Calculated properties

Calculations on Cd2Cu3Si in P63/mmc with TM (remark: doubtful: it includes the strain energy of another functional's geometry) yield an E_form of -0.1 eV atom⁻¹.

When Fe3Ge (Pm-3m) is measured, the ordered moment is 2.2 μB (for Fe, by magnetisation measurements). With r2SCAN, we obtain for L12 Fe3Ge a c44 of 110.5 GPa, a maximum spin magnetic moment on a single atom of 2.704 μ_B, a Voigt-Reuss-Hill Poisson ratio ν_VRH of 0.307, a polycrystalline longitudinal sound velocity of 5.684 km/s, a shear sound speed (polycrystalline) of 3.000 km/s and a Debye temperature from elastic wave velocities of 432.6 K.

With LAK, we obtain for bromine incorporated on the sulfur sublattice (BrS) (site 1 of 2) in ordered PbS0.4Se0.2Te0.4 in C2 (1/6 substitution) a computed width of the largest electronic gap close to E_F of 0.889 eV and a computed highest occupied to lowest unoccupied eigenvalue gap of 0.000 eV.

Calculations on Br substituting for F (next to 2 Cd) in Rb2MgCdF6 in P4/mmm (1 in 18) with SevenNet-l3i5+D3(BJ) (machine-learned potential) yield a substitutional energy of 3.1 eV.

Calculations on Se substituting for Te in Hf3Te2 in I4/mmm (1 in 10) with r2SCAN+D3(BJ) yield a N(E) within ~0.4 eV of E_F of 0.494 states/eV per atom.

With r2SCAN, we obtain for the neutral calcium self-interstitial (Ca_i) in Ca3SnSe4 in Cmmm (pure-element reservoirs, 32-atom supercell) a defect formation enthalpy ΔH_f of 1.0 eV.

Calculations on the (11-20) surface of Hf4AuGeN2 in P-6m2 (8.0 Å film) with LDA yield a N(E) within ~0.2 eV of E_F of 0.538 states/eV per atom.

Calculations on Sc2Mn2Ga2C in C2/m with HSE06 (remark: doubtful: it includes the strain energy of another functional's geometry) yield an E_form of 0.0 eV atom⁻¹.

When BaO (Fm-3m) is measured, the electron affinity is 1.3 eV. With PBEsol, we obtain for the (11-20) surface of NiAs-type BaO in P63/mmc (15.0 Å film) an EA of 0.8 eV.

Calculations on the (11-20) surface of GaAl5 in P-6m2 (8.5 Å film) with PBEsol yield a mean distance to the closest neighbouring atom of 2.723 Å, a distance between the top and bottom atomic planes of the slab of 7.009 Å and a shortest interatomic contact of 2.665 Å.

Calculations on CrCo2(010) surface in Cmcm (19.1 Å thick layer) with PBEsol yield a net magnetization of 0.2 μ_B/atom.

With LDA, we obtain for germanium incorporated on the titanium sublattice (GeTi) in Sn2TiO4 in P42/mbc (1/4 substitution) (remark: doubtful: it includes the strain energy of another functional's geometry) a substitutional energy of 4.4 eV.

Calculations on Cs2PbCl2At2(100) surface in I4/mmm (8.5 Å thick layer) with PBEsol yield an IP of 5.0 eV.

Calculations on Mg7PbGe4 in Cm (pair in the far arrangement) with r2SCAN yield a minimum distance between the two lead atoms of 3.692 Å.

Calculations on HfZrVTe4Se2 in P1 with HISS yield a maximum spin magnetic moment on a single atom of 2.023 μ_B.

With r2SCAN+rVV10, we obtain for titanium incorporated on the indium sublattice (TiIn) (next to 4 P) in ordered In0.8Al0.2P0.6Sb0.4 in I-4m2 (1/12 substitution) a net spin magnetisation per cell of 1 μ_B and a maximum spin magnetic moment on a single atom of 0.788 μ_B.

Calculations on Y3RhGa3Sn2(10-10) surface in P-62m (12.4 Å thick layer) with PBEsol yield a surface energy of 1.0 J/m².

Calculations on Zn7Al(100) surface in I4/mmm (5.8 Å thick layer) with PBEsol (remark: doubtful) yield a N(E) within ~0.2 eV of E_F of 0.349 states/eV per atom.

Experimentally, undoped Li2TiTeO6 (Pnn2) has a band gap of 3.67 eV. With HSE06, we obtain for lead incorporated on the lithium sublattice (PbLi) (3-fold site) in Li2TiTeO6 in R3 (1/8 substitution) a computed width of the largest electronic gap close to E_F of 1.905 eV and a computed highest occupied to lowest unoccupied eigenvalue gap of 0.000 eV.

Calculations on the (100) surface of Ge3Si2C in I-4m2 (3.7 Å film, hydrogen-capped) with PBEsol yield an IP of 4.4 eV.

With HSE06, we obtain for bismuth incorporated on the antimony sublattice (BiSb) in Ti6CSb in R-3 (1/4 substitution) a substitutional energy of 1.0 eV.

With PBEsol, we obtain for manganese incorporated on the copper sublattice (MnCu) in 3R-CuGaO2 (25% Mn doping) a computed highest occupied to lowest unoccupied eigenvalue gap of 0.000 eV.

With DD-r2SCANH, we obtain for a neutral aluminum vacancy defect (VAl) (site 3 of 3) in ScAl2N3 in P-6m2 (supercell size: 48 atoms) (remark: doubtful: the moment doesn't fit the electron count, so bands are partly filled on this k-mesh) a computed width of the largest electronic gap close to E_F of 2.733 eV, a computed highest occupied to lowest unoccupied eigenvalue gap of 0.000 eV, a net spin magnetisation per cell of 2.5 μ_B and a maximum spin magnetic moment on a single atom of 0.465 μ_B.

Calculations on the (11-20) surface of CrMo3C2N2 in P3m1 (4.2 Å film) with HSE06 yield a N(E) within ~0.2 eV of E_F of 0.434 states/eV per atom.